Computed values

Sn6Si3Ge (R3m); PBEsol; volume per atom: 28.8 Å^3/atom
TaNbBi2O10 (Amm2); SevenNet-0 (machine-learned potential); G_Hill: 17.21 GPa; Young's modulus (Voigt–Reuss–Hill average): 44.35 GPa; Poisson's ratio (Voigt–Reuss–Hill average): 0.289; polycrystalline longitudinal sound velocity: 3.332 km/s; polycrystalline transverse sound velocity: 1.816 km/s; θD^el: 224.6 K
Si3Ge3N8 (Cc); r2SCAN; highest phonon frequency at q = 0 for the cell used in the calculation: 1001 cm⁻¹; energy of mixing ΔE_mix (reference states: Si3N4 and Ge3N4, both in space group P31c): 0.953 meV per atom
TiSiO4 (F-43m); HSE06; calculated energy band gap: 5.93 eV
ZrO2 (Pca2_1), [001]–[010] shear strain: +3.6%; HSE06; calculated Eg^dir: 5.621 eV [measured: unstrained ZrO2 (monoclinic, P21/c): smallest direct gap = 5.3 eV (electron energy loss spectroscopy)]
CdBeSe2 (Cm); mBEEF (remark: doubtful: it includes the strain energy of another functional's geometry); formation enthalpy: -0.72 eV per atom
In3Ga2P4As (Imm2), -1.5% biaxial strain in the (001) plane; SevenNet-0 (machine-learned potential); total energy per atom referenced to zero strain: 3.141 meV per atom; average of the two in-plane principal stresses (tension taken as positive): -1.374 GPa
Hf2TiS3 (P-62c); PBEsol+DMFT; calculated energy band gap: 0.00 eV
Li2AlH5 (P4/mmm); SevenNet-0 (machine-learned potential); minimum optical phonon frequency ω_min at the Γ point (imaginary modes negative): -569.7 cm⁻¹
RhY (Pm-3m), on the lattice of RhIn; PBEsol; mean NN distance: 2.763 Å; Y-site bond length averaged over the 8 nearest neighbours: 2.763 Å
HfVAl2 (P4/mmm); HSE06; calculated energy band gap: 0.00 eV
YAgSSe (Cmm2), +0.75% [010] uniaxial strain; r2SCAN+D3(BJ)-ATM (remark: doubtful); average ε∞: 7.532; static refractive index n(0) averaged over directions: 2.744
In2GaAlN4 (P3m1); PET-OMAD-S (machine-learned potential); minimum optical phonon frequency ω_min at the Γ point (imaginary modes negative): 65.66 cm⁻¹
MnRh2Al3 (P4/mmm), (001) plane strained biaxially by +0.75%; HSE06; average DOS within approximately ±0.2 eV of the Fermi level: 0.224 states/eV per atom; spin polarisation in the vicinity of the Fermi level: -26.00 %; largest single-site spin moment (m_max): 3.713 μB; total energy per atom referenced to zero strain: 1.334 meV per atom; average of the two in-plane principal stresses (tension taken as positive): 1.874 GPa
Hf2SnPbO8 (C2); r2SCAN; highest phonon frequency at q = 0 for the cell used in the calculation: 705.2 cm⁻¹; energy of mixing ΔE_mix (reference states: HfSnO4 and HfPbO4, both in space group C2/c): 7.831 meV per atom
Rb4SiCN4 (C2/m); SCAN0; calculated Eg^dir: 3.173 eV
HfNb2MoO6 (R3); PBEsol; minimum optical phonon frequency ω_min at the Γ point (imaginary modes negative): 106.1 cm⁻¹
TeSe2 (C2); HSE06+D3; calculated Eg^dir: 1.799 eV
In4Ga3Sb2As5 (R3m); PBEsol; G_Hill: 28.53 GPa; Young's modulus (Voigt–Reuss–Hill average): 73.07 GPa; elastic stiffness constant C11: 98.12 GPa; elastic stiffness constant C12: 37.14 GPa; elastic stiffness constant C13: 30.14 GPa; elastic stiffness constant C33: 108.0 GPa
BeCd4S5 (I-4), 2 GPa; PBEsol (remark: without LO-TO splitting); highest optical phonon frequency at Γ: 527 cm⁻¹
Mg4IrCu (I422), 2.5 GPa; PBEsol; minimum optical phonon frequency ω_min at the Γ point (imaginary modes negative): 108.2 cm⁻¹
ScLiSTe (R-3m); PET-OMat-S (machine-learned potential); elastic stiffness constant C44: 24.31 GPa; Poisson's ratio (Voigt–Reuss–Hill average): 0.357; polycrystalline longitudinal sound velocity: 4.145 km/s; polycrystalline transverse sound velocity: 1.956 km/s; θD^el: 231.6 K
KMgCuS2 (P2/c), [001]–[010] shear strain: +1.5%; r2SCAN (remark: without LO-TO splitting); highest optical phonon frequency at Γ: 415 cm⁻¹
MgCdSe2 (P-4m2); r2SCAN; D_calc: 4.441 g/cm^3; mean NN distance: 2.605 Å; unit cell dimension a: 4.277 Å; unit-cell parameter c: 12.04 Å; Se-site bond length averaged over the 4 nearest neighbours: 2.616 Å
Zn6S2TeSe3 (P1); Stillinger-Weber (force field); volume per atom: 22.8 Å^3/atom
WNi2 (Immm), biaxially strained by +2% in the (001) plane, cell otherwise fixed; r2SCAN; average DOS within approximately ±0.2 eV of the Fermi level: 0.587 states/eV per atom; average Fermi velocity: 4.321 10⁵ m/s; total energy per atom referenced to zero strain: 18.55 meV per atom; average of the two in-plane principal stresses (tension taken as positive): 11.65 GPa
NaCl-type NaBr; LDA; bulk modulus: 27 GPa [measured: bulk modulus = 19.9 GPa (298 K)]
CsMgAgTe2 (Cmme); SevenNet-0 (machine-learned potential); formation enthalpy: -0.80 eV per atom
V2W2CN3 (Pmm2); r2SCAN; volume per atom: 9.5 Å^3/atom
wurtz-stannite Ag2CdSiS4, (010) plane strained biaxially by +2.4%; MACE-MPA-0+D3(BJ) (machine-learned potential); total energy per atom referenced to zero strain: 4.853 meV per atom; average of the two in-plane principal stresses (tension taken as positive): 1.561 GPa
RaBaSrSe3 (C2/m); HSE06; D_calc: 5.337 g/cm^3; mean NN distance: 3.243 Å; unit cell dimension a: 24.21 Å; b-axis lattice constant: 4.651 Å; unit-cell parameter c: 8.065 Å; β angle of the conventional unit cell: 109.5 degrees
RuB (P-6m2), (11-20) plane strained biaxially by +3.6%; PET-OMAD-S (machine-learned potential); minimum optical phonon frequency ω_min at the Γ point (imaginary modes negative): 440.5 cm⁻¹